In2GaAlO6 (space group P-6m2, No. 187) (uniaxial [0001] strain of +2.25%, laterally clamped) was studied in HSE06@PBE, where its calculated band gap equals 3.27 eV.
Within PBE, PtNi2GeSi2 (space group Pmm2, No. 25) (at p = 16 GPa) is found to have an average volume per atom of 12.4 Å³ per atom.
PbSi4C5 (space group R3m, No. 160) was studied in PET-MAD-S 1.6 (machine-learned potential), where its compression modulus equals 177 GPa.
Within SevenNet-l3i5 (machine-learned potential), HgZn5Se6 (space group Pm, No. 6) (+1% (001) biaxial strain) is found to have an average volume per atom of 25.1 Å³ per atom.
Within r²SCAN, TiVO4 (space group Pmmm) (-0.5% biaxial strain in the (001) plane) is found to have a DOS near EF (about ±0.4 eV) of 0.308 states/eV per atom, a spin polarization P close to the Fermi level of 99.59 % and a maximum spin magnetic moment on a single atom of 1.105 μ_B.
LuCoGa5 (space group P4/mmm, No. 123) (uniaxial strain ∥ [001]: -3%) was studied in LDA, where its average volume per atom equals 15.3 Å³ per atom.
Ag3In (space group Cmmm) was studied in LDA (remark: doubtful: it includes the strain energy of another functional's geometry), where its relative energy vs. the P-6m2 polymorph equals 50.29 meV atom⁻¹.
lead sulphite (space group P21/m, No. 11) (+0.75% (010) biaxial strain) was studied in PBEsol, where its conduction-band effective mass equals 0.66 m_0.
Within PET-OMat-S+D3(BJ) (machine-learned potential), ordered GaSb0.5As0.5 (space group P3m1, No. 156) (P3m1 site ordering, fraction of unlike pairs = 38%) is found to have a formation energy per atom of -0.15 eV atom⁻¹.
Within MACE-MPA-0+D3(BJ) (machine-learned potential), CaSrTi2O6 (space group P4mm) is found to have an average volume per atom of 11.8 Å³ per atom.
ScInO3 (space group P63/mmc) was studied in LDA (remark: without LO-TO splitting), where its ω_max(Γ) equals 655 1/cm.
Within PBEsol, RuCoNi (space group P21/m, No. 11) (+1% (100) biaxial strain) is found to have a unit cell dimension a of 4.317 Å, a cell length b of 2.581 Å, a lattice parameter c of 6.234 Å, a D_calc of 10.46 g cm⁻³, a mean NN distance of 2.486 Å and a shortest Co–X distance (X in the first shell) of 2.484 Å.
Cd2HgZnS4 (space group P3m1, No. 156) (-0.8% (0001) biaxial strain) was studied in PBE+D3(BJ), where its mh* (harmonic average over directions) equals 0.267 m_0, its strain-induced change in total energy equals 0.864 meV atom⁻¹ and its mean in-plane normal stress in the tension-positive convention equals -0.725 GPa.
Within PET-MAD-S 1.6 (machine-learned potential), ordered Ge0.2Si0.8 (space group R3m, No. 160) (+0.75% (0001) biaxial strain) is found to have an average volume per atom of 20.9 Å³ per atom.
Within SevenNet-l3i5 (machine-learned potential), Ag (space group Cmcm) is found to have an average volume per atom of 19.2 Å³ per atom. Measurements on Ag (Fm-3m) find a volume of 17.05 Å³/atom (293 K, diffraction).
LiNbO3-type magnesium metastannate (uniaxial strain ∥ [0001]: -2%) was studied in rigid-ion Morse (force field) (remark: without LO-TO splitting), where its ω_max(Γ) equals 808 1/cm.
Within CHGNet 0.3.0 (machine-learned potential), RuIr (space group P-6m2) (-3.6% biaxial strain in the (0001) plane) is found to have a strain-induced change in total energy of 44.71 meV atom⁻¹ and a mean in-plane normal stress in the tension-positive convention of -15.67 GPa.
Within PBEsol, In3GaP4 (space group P-43m) is found to have a D_calc of 4.659 g cm⁻³, a mean NN distance of 2.443 Å, a unit cell dimension a of 5.767 Å and a ⟨d⟩ from the Ga site to its 4 NNs of 2.387 Å.
Within SevenNet-l3i5 (machine-learned potential), α-Ta5Si3 (space group I4/mcm) (-1% biaxial strain in the (001) plane) is found to have an average volume per atom of 15.9 Å³ per atom. Experiment gives unstrained Ta5Si3 (I4/mcm) a volume of 15.76 Å³/atom (diffraction).
BaSrTi2O6 (space group Imm2) was studied in SevenNet-0 (machine-learned potential), where its formation energy per atom equals -3.15 eV atom⁻¹.
demicheleite-(Cl) (bismuth thiochloride) (at p = 6 GPa) was studied in LDA, where its calculated band gap equals 1.52 eV. In experiments on BiSCl (SbSI type, Pnma) at ambient pressure, the band gap is 1.89 eV.
Within PBE, Si2GeO6 (space group C2, No. 5) ((001) plane strained biaxially by +3.6%, remaining dimensions unchanged) is found to have a conduction-band effective mass of 0.54 m_0.
Within PBE, Ta2NbSi6 (space group C222, No. 21) is found to have a first-shell Si bond distance (max.) of 2.852 Å.
Within LDA, PbVCO (space group P3m1, No. 156) is found to have a formation energy per atom of -0.53 eV atom⁻¹.